Simulation summary

A tin atom occupying an aluminum lattice site (Sn_Al) (next to 3 Ag and 9 Al) in AgAl₃Cu₃ (space group R3m, No. 160) (doped with 16.7% tin) was studied in r²SCAN, where its lattice constant a equals 2.830 Å, its lattice constant c equals 45.92 Å, its mean distance from the doped site to its 12 nearest neighbours equals 3.138 Å and its change in volume per atom equals 6.752 %.
A (100) thin film of ClEuO₃Ti (roughly 9 angstroms thick) was studied in GGA-PBEsol, where its lattice constant a equals 3.882 Å, its lattice constant b equals 10.02 Å, its mean distance to the nearest neighbour equals 2.063 Å and its height between the outermost atoms equals 8.649 Å.
Within r²SCAN, AlGa₃In₄Sb₈ (space group Pm, No. 6) is found to have a lattice constant a of 7.769 Å, a lattice constant b of 4.471 Å and a lattice constant c of 14.74 Å.
Within r²SCAN, a gold atom occupying a rhodium lattice site (Au_Rh) in PRhZr (space group Pnma, No. 62) (substitution level 1/8) is found to have a lattice constant a of 6.542 Å, a lattice constant b of 3.812 Å, a lattice constant c of 7.449 Å, a mean distance from the doped site to its 12 nearest neighbours of 2.833 Å and a change in volume per atom of 1.299 %.
Within r²SCAN, a zinc atom occupying an aluminum lattice site (Zn_Al) in AlCu₂Ni (space group P4/mmm, No. 123) (doped with 25% zinc) is found to have a lattice constant a of 3.541 Å, a lattice constant c of 3.697 Å, a mean distance from the doped site to its 12 nearest neighbours of 2.545 Å and a change in volume per atom of -0.312 %.
Measurements on Na10Sn12Sr (I-43m) find a = 11.218 Å (293 K, diffraction). Na₁₀Sn₁₂Sr (space group I-43m, No. 217) was studied in r²SCAN, where its lattice constant a equals 11.26 Å.
Within HSE, a chlorine atom occupying a bromine lattice site (Cl_Br) (3-fold site) in Br₄CaLi₂ (space group C2/m, No. 12) (substitution level 1/20) is found to have a lattice constant a of 13.91 Å, a lattice constant b of 4.298 Å, a lattice constant c of 7.066 Å, a mean distance from the doped site to its nearest neighbour of 2.350 Å and a change in volume per atom of -0.233 %.
An indium atom occupying a germanium lattice site (In_Ge) in Ge₃P₄ (space group P-43m, No. 215) (substitution level 1/24) was studied in r²SCAN, where its lattice constant a equals 5.243 Å, its mean distance from the doped site to its 4 nearest neighbours equals 2.532 Å and its change in volume per atom equals 0.911 %.
Within r²SCAN, a gallium atom occupying a copper lattice site (Ga_Cu) in stannite-type copper zinc tin selenide (substitution level 1/10) is found to have a lattice constant a of 5.749 Å, a lattice constant c of 11.42 Å, a mean distance from the doped site to its 4 nearest neighbours of 2.447 Å and a change in volume per atom of 2.016 %.
CuSn₄ (space group P4/nbm, No. 125) was studied in r²SCAN, where its lattice constant a equals 6.324 Å, its lattice constant c equals 6.042 Å, its density equals 7.399 g/cm³, its mean distance to the nearest neighbour equals 2.786 Å and its shortest distance between two atoms equals 2.786 Å.
As substituting for S (6-fold site) in RbKAu2S2 (space group Amm2) (1 in 8) was studied in HSE, where its lattice constant a equals 6.978 Å, its lattice constant b equals 6.606 Å, its lattice constant c equals 8.027 Å, its mean distance from the doped site to its 2 nearest neighbours equals 2.406 Å and its change in volume per atom equals 1.230 %.
A silver atom occupying an iron lattice site (Ag_Fe) (site 3 of 4) in CoFe₉Pt₂ (space group P4/mmm, No. 123) (substitution level 1/18) was studied in GGA-PBEsol, where its lattice constant a equals 4.023 Å, its lattice constant c equals 9.090 Å, its mean distance from the doped site to its 14 nearest neighbours equals 2.773 Å and its change in volume per atom equals 1.802 %.